DFT results

r2SCAN+U run on Ba(VO)2(PO4)2 (Cc) finished: cell volume per atom = 12.2 Å^3/atom; vs lab value: Ba(VO)2(PO4)2 (P21/c): volume = 13.01 Å³/atom (diffraction)
r2SCAN meta-GGA run on FeNi31 (I4/mmm) finished: elastic shear modulus = 108 GPa, modulus of elasticity in tension = 277 GPa
rev-vdW-DF2 run on ScIn2S4(0001) surface (R-3m) finished: work function φ = 4.36 eV
r2SCAN meta-GGA run on Li2GeTeO6 (R3) finished: B_0 = 92 GPa
TASK run on Cs2HfO3 (Cmcm) finished: calculated offset of the lowest direct gap above the band gap from the TASK meta-GGA = 0.00 eV
HSE06 with spin-orbit coupling where it matters, averaged at 300 K, over all directions run on Be2SnGeP4 (I-4) finished: ⟨m_h*⟩ (HSE06) = 0.40 m_e
r2SCAN meta-GGA run on ThBC (P4122) finished: elastic shear modulus = 77 GPa, modulus of elasticity in tension = 193 GPa
r2SCAN+rVV10 run on RbLiS (P4/nmm) finished: elastic shear modulus = 17 GPa, modulus of elasticity in tension = 43 GPa
DFT-LDA run on Pt2NiSn (I4/mmm) finished: magnetization M = 0.00 μB per atom
the study of a defect (r2SCAN, along one configuration coordinate) run on ordered Ga0.125Al0.875N (Cm), Pd substituting for Al (Pd_Al) finished: full width at half maximum of the defect emission at room temperature = 0.48 eV, Huang-Rhys factor of the defect = 7.0
HSE06 hybrid DFT run on beta-tellurium(IV) oxide (Pbca) finished: calculated bandgap = 3.34 eV; vs lab value: optical gap = 3.7 eV (optical absorption)
the study of a defect (r2SCAN, against HSE06's band edges) run on Zr3SnO8 (P-43m), N interstitial (N_i) finished: energy of formation of the defect with the Fermi energy at the gap centre, in the growth limit that favours it = 5.62 eV, interstitial formation energy at mid-gap (elemental reference) = 4.59 eV
r2SCAN meta-GGA run on HfP2 (hafnium diphosphide) (Pnma) finished: formation enthalpy = -1.01 eV per atom
r2SCAN meta-GGA run on LaAuS2 (Pbcm), (011) surface finished: surface energy σ = 0.57 J/m^2
RPBE run on famatinite (Cu3SbS4), (110) face finished: adsorption energy of CO calculated with the RPBE functional = -0.40 eV
r2SCAN meta-GGA run on Sc2ZrCo(011) surface (Cmcm), without spin polarization finished: surface energy σ = 1.47 J/m^2